First-principles data

At the GW (G0W0 from PBE) level, Pb2SnTiO6 in P4mm shows a calculated smallest direct gap of 3.807 eV. At the HSE06 level, rhombohedral BiFeO3 in R3c (+3% biaxial strain in the (0001) plane) shows a calculated smallest direct gap of 3.297 eV and a largest spin moment on one atom of 4.120 μB. As measured, unstrained BiFeO3 (rhombohedrally distorted perovskite, R3c) has an ordered moment of 4.11 μB (single crystal, for Fe). At the PBE level, Y₂C₂N₄O in C2/c (+1% biaxial strain in the (001) plane, other dimensions held) shows a calculated smallest direct gap of 3.623 eV. According to HSE06@PBE, ZrRbCsCl₆ in F4̄3m (-1.6% uniaxial strain along [110]) has a calculated smallest direct gap of 5.338 eV. At the HSE06@PBE level, a 2D slab of ordered GaSe₀.₅S₀.₅ (+2% biaxial strain in its plane) shows a calculated smallest direct gap of 2.491 eV. At the HSE06@PBE level, SnAl2HfO6 in P4/mmm (at 2 GPa) shows a calculated smallest direct gap of 3.171 eV. At the LDA level, CaCsH₃ in Pm3̄m (+2% biaxial strain in the (111) plane) shows a calculated smallest direct gap of 2.669 eV. According to r²SCAN+rVV10, ordered Mg₀.₅Zn₀.₅O in R3m (-2% biaxial strain in the (10-10) plane) has a calculated smallest direct gap of 2.059 eV. When Mg0.5Zn0.5O (alloy, P63mc) is measured, the band gap is 4.5 eV (film). At the PBEsol level, NaAgH2O2 in P21212 (+3% uniaxial strain along [100]) shows a calculated smallest direct gap of 2.287 eV. According to HSE06@PBE, BaPb2Zr3O9 in Amm2 (+2% uniaxial strain along [100]) has a calculated smallest direct gap of 4.417 eV. According to HSE03, a 2D slab of ordered Hf₀.₇₅Zr₀.₂₅Se₂ (+6% uniaxial strain along a shortest lattice vector) has a calculated smallest direct gap of 1.145 eV. According to PBE+D3(BJ), Ta₃SeI₇ in P6₃mc (at 8 GPa) has a calculated smallest direct gap of 0.599 eV. At the PBEsol level, BiNbLi₂O₆ in R3̄ shows a calculated smallest direct gap of 1.467 eV. At the HSE06+D3(BJ)-ATM level, SnTiSrBaO₆ in F4̄3m (-4.5% biaxial strain in the (001) plane, other dimensions held) shows a calculated smallest direct gap of 5.381 eV. At the HSE06@PBE level, ordered Cd₀.₈Zn₀.₂Se in Imm2 shows a calculated smallest direct gap of 1.351 eV. At the optB88-vdW level, orthorhombic In₂Ba₂O₅ shows a calculated smallest direct gap of 1.042 eV. Measurements on it find an optical gap of 2.94 eV (at an unstated temperature, by diffuse reflectance spectroscopy, on a polycrystal). At the B3LYP level, ordered Sc₀.₅In₀.₅N in P3m1 (-0.75% biaxial strain in the (0001) plane) shows a calculated smallest direct gap of 2.979 eV. At the vdW-DF2 level, HfO₂ in C2/m shows a calculated smallest direct gap of 4.886 eV. When HfO2 (phase not stated) is measured, the smallest direct gap is 5.9 eV. At the HSEsol level, half-Heusler CoZrSb shows a calculated smallest direct gap of 2.514 eV. According to PBE, GeTiO₄ in P2₁ (on the lattice of GeSiO4) has a calculated smallest direct gap of 3.995 eV. According to PBE, TaLi₂SbO₆ in R3 (-1% biaxial strain in the (0001) plane) has a calculated smallest direct gap of 3.643 eV. According to PBE, GeZrTi₂O₈ in P4̄m2 has a calculated smallest direct gap of 1.819 eV. According to PBE, hexagonal BN (+2% biaxial strain in the (0001) plane, other dimensions held) has a calculated smallest direct gap of 3.285 eV. As measured, BN (hexagonal layered, P63/mmc) has a smallest direct gap of 6.36 eV (film, 300 K, photocurrent excitation spectroscopy). According to HSE06@PBE, orthorhombic Ba₂SiO₄ (at 4 GPa) has a calculated smallest direct gap of 6.745 eV. According to PBE, cubic CsSnCl3 in Pm-3m has a calculated smallest direct gap of 0.601 eV. In the lab, CsSnCl3 (Pm-3m) shows a band gap of 2.83 eV (cubic perovskite, powder, 300 K, UV-visible diffuse reflectance). According to PBE, BiLiSe₂ in P4mm has a calculated smallest direct gap of 0.291 eV. At the WC level, HgH₂ in P4₂/mnm shows a calculated smallest direct gap of 2.294 eV. At the HSE06@PBE level, Zr₂SrBaO₆ in Cmmm shows a calculated smallest direct gap of 5.285 eV. At the PBE0 level, Zn₂CdS₃ in P3m1 (-1.2% biaxial strain in the (0001) plane) shows a calculated smallest direct gap of 3.113 eV. According to r²SCAN, WMoSe2Te2 in P-6m2 has a calculated smallest direct gap of 0.817 eV. According to HSE06, a 2D slab of BiSnSbSe₄ has a calculated smallest direct gap of 1.154 eV. At the PBE0 level, InBNP in P3m1 shows a calculated smallest direct gap of 1.392 eV.